Task: estimate the r²SCAN+rVV10 result for Rb3NaNp2Te6 (space group C2/m).
Answer: atomic volume 37.9 Å^3/atom

Task: estimate the r²SCAN result for KBC4O8 (space group #63).
Answer: atomic volume 13.2 Å^3/atom
In experiments on it, the volume is 13.28 Å³/atom (295 K, diffraction).